| compound | symmetry | system | method | result | expt. |
|---|---|---|---|---|---|
| rocksalt YS | - | 1 GPa | PET-OMAD-S (machine-learned potential) | V/N 20.1 Å3/atom | YS (Fm-3m) at ambient pressure: volume = 20.65 Å³/atom (diffraction) |
| Nb3VN4 | P-6m2 | - | AM05 | ΔE_f -1.19 eV/atom | - |